| Compound | Symmetry | Case | lab value | Method | Cell volume per atom [Å^3/atom] |
|---|---|---|---|---|---|
| In3Bi6SbAs2 | C2/m | - | - | DFT-PBEsol | 28.8 |
| intermetallic LiMgPtPb | F-43m | - | - | DFT-HSE06 | 17.8 |
| Ti4InSiC2 | P-6m2 | - | - | r2SCAN+SOC | 13.9 |
| β-PbO | - | ε_[010] = +1%, uniaxial | unstrained PbO (Pbcm): volume 19.30 Å³/atom (diffraction) | optB88-vdW | 20.0 |
| B2S2O9 | C2 | - | - | r2SCAN+D3(BJ) | 10.5 |
| C10H8Br2I2Sb2Pt | P-1 | - | - | r2SCAN+D3(BJ) | 15.8 |
| Pb5ZnSTe5 | P3m1 | - | - | DFT-r2SCAN | 40.7 |
| BeAg2SnSe4 | I-42m | -1% biaxial strain in the (001) plane | - | PET-MAD-S 1.6 (machine-learned potential) | 24.2 |
| calcium scandium copper germanide CaScCu2Ge2 | P-3m1 | - | - | DFT-r2SCAN | 18.2 |
| C6H18AlCl3N2 | Pnma | ε_[100] = +1%, uniaxial | unstrained C6H18AlCl3N2 (Pnma): volume 10.38 Å³/atom (203 K, diffraction) | r2SCAN+D4 | 10.0 |
| Co2Pt2Ni | Imm2 | -0.75% biaxial strain in the (001) plane | - | DFT-PBEsol | 12.4 |
| nickel zinc gallium nitride Ni4ZnGaN2 | P-6m2 | - | - | DFT-PBEsol | 10.4 |
| hexagonal close-packed Ti | - | - | volume 17.66 Å³/atom (diffraction) | DFT-PBEsol | 16.6 |
| intermetallic Pd4Ag2Au | Immm | - | - | r2SCAN-L | 16.3 |
| intermetallic Co5Cu7 | Cmmm | - | - | DFT-PBEsol | 10.9 |
| LaAg4In | Cmmm | - | - | PET-OMat-S (machine-learned potential) | 22.5 |
| In7P4As3 | R3m | - | - | MACE-MPA-0 (machine-learned potential) | 27.9 |
| intermetallic Ca2Cu5Al2 | P4/mmm | - | - | DFT-r2SCAN | 17.2 |
| intermetallic Fe3Ir2Ni5 | P3m1 | - | - | DFT-PBEsol | 11.6 |
| intermetallic Au2InSn4 | R-3m | - | - | DFT-HSE06 | 25.7 |
| Ag2ZnSiSe2Te2 | C2 | - | - | DFT-PBEsol | 26.1 |
| Ca2ZnNSb | P21/m | ε_biax = +1% in the (100) plane | - | DFT-PBEsol | 21.6 |
| Sn3Sb2Se6 | P-31m | - | - | DFT-r2SCAN | 28.9 |
| titanium gallium carbide Ti3GaC2 | P63/mmc | - | - | DFT-r2SCAN | 12.5 |
| strontium lutetium hafnium oxide SrLu2HfO6 | R-3 | ε_biax = -1% in the (0001) plane | - | PET-OMat-S (machine-learned potential) | 14.9 |
| ordered LaAs0.8Sb0.2 | I4/mmm | - | - | SG4 | 29.4 |
| InB6As7 | R3 | - | - | PET-OMat-S (machine-learned potential) | 15.7 |
| lanthanum indium telluride La3InTe6 | R3m | - | - | r2SCAN+D3(BJ) | 37.5 |
| intermetallic HfMnAu6 | C2/m | ε_[010] = +3.6%, uniaxial | - | DFT-PBEsol | 17.1 |
| Pb3SSe2 | C2/c | - | - | DFT-r2SCAN | 28.5 |
| β-Mg2V2O7 | - | - | volume 12.13 Å³/atom (diffraction) | DFT-HSE06 | 12.2 |
| ordered TiSi0.5Ge0.5O4 | Pmma | - | - | DFT-HSE06 | 9.4 |